With DFT (PBEsol), we obtain for Cs2RbRhF6 (R-3, No. 148) (+1.5% shear deformation between [11-20] and [0001]) (remark: without LO-TO splitting) a maximum zone-center phonon frequency (no LO-TO splitting) of 534 cm-1. With r2SCAN+D3(BJ), we obtain for AsSI (C2/m) (on the lattice of SbSI) (remark: without LO-TO splitting) a maximum zone-center phonon frequency (no LO-TO splitting) of 388 cm-1. Calculations on Li2Cu2TiS4 (I-42m, No. 121) with HISS (remark: without LO-TO splitting) yield a maximum zone-center phonon frequency (no LO-TO splitting) of 469 cm-1. Calculations on Ti5Ru (Cmmm) (+3% uniaxial strain along [100], other dimensions held) with r2SCAN meta-GGA (remark: without LO-TO splitting) yield a maximum zone-center phonon frequency (no LO-TO splitting) of 250 cm-1. With HSE06 hybrid DFT, we obtain for TiPd2 (I4/mmm, No. 139) (uniaxial strain ∥ [100]: +3%, transverse dimensions constant) (remark: without LO-TO splitting) a maximum zone-center phonon frequency (no LO-TO splitting) of 207 cm-1. With DFT (PBEsol), we obtain for ScFeO3 (Amm2, No. 38) (fixed TiFeO3 cell) (remark: without LO-TO splitting) a maximum zone-center phonon frequency (no LO-TO splitting) of 694 cm-1. Calculations on Sc3GaN4 (I4/mmm) with DFT (PBEsol) (remark: without LO-TO splitting) yield a maximum zone-center phonon frequency (no LO-TO splitting) of 557 cm-1. Calculations on K3H2Cl (P-3m1, No. 164) with DFT (PBEsol) (remark: without LO-TO splitting) yield a maximum zone-center phonon frequency (no LO-TO splitting) of 717 cm-1. With r2SCAN meta-GGA, we obtain for tetragonal hafnium oxide (+5.4% shear deformation between [001] and [110]) (remark: without LO-TO splitting) a maximum zone-center phonon frequency (no LO-TO splitting) of 679 cm-1. Experimentally, unstrained HfO2 (P21/c) has a highest zone-centre phonon of 773 cm⁻¹ (Raman scattering). With DFT (PBEsol), we obtain for gamma-tellurium dioxide (+1.5% shear deformation between [010] and [001]) (remark: without LO-TO splitting) a maximum zone-center phonon frequency (no LO-TO splitting) of 776 cm-1. In the lab, TeO2 (P41212) shows a highest zone-centre phonon of 786 cm⁻¹ (at 85 K, by Raman scattering, on a single crystal). With DFT (PBEsol), we obtain for C40 vanadium disilicide (P6222, No. 180) (-2.4% [11-20] uniaxial strain) (remark: without LO-TO splitting) a maximum zone-center phonon frequency (no LO-TO splitting) of 432 cm-1. Calculations on K2MgH3F (Immm, No. 71) (at 6 GPa) with r2SCAN+D4 (remark: without LO-TO splitting) yield a maximum zone-center phonon frequency (no LO-TO splitting) of 1555 cm-1. Calculations on titanium disulfide (P42/mnm, No. 136) (at 4 GPa) with r2SCAN meta-GGA (remark: without LO-TO splitting) yield a maximum zone-center phonon frequency (no LO-TO splitting) of 427 cm-1. With BEEF-vdW, we obtain for CuIn2AsSe2 (I-4m2, No. 119) (remark: without LO-TO splitting) a maximum zone-center phonon frequency (no LO-TO splitting) of 207 cm-1. Calculations on KBrCl2 (P63/mmc, No. 194) (fixed RbBrCl2 cell) with r2SCAN meta-GGA (remark: without LO-TO splitting) yield a maximum zone-center phonon frequency (no LO-TO splitting) of 289 cm-1. With PET-OMat-S (machine-learned potential), we obtain for dimanganese arsenide (P4/nmm, No. 129) (+1% [100] uniaxial strain) (remark: without LO-TO splitting) a maximum zone-center phonon frequency (no LO-TO splitting) of 307 cm-1.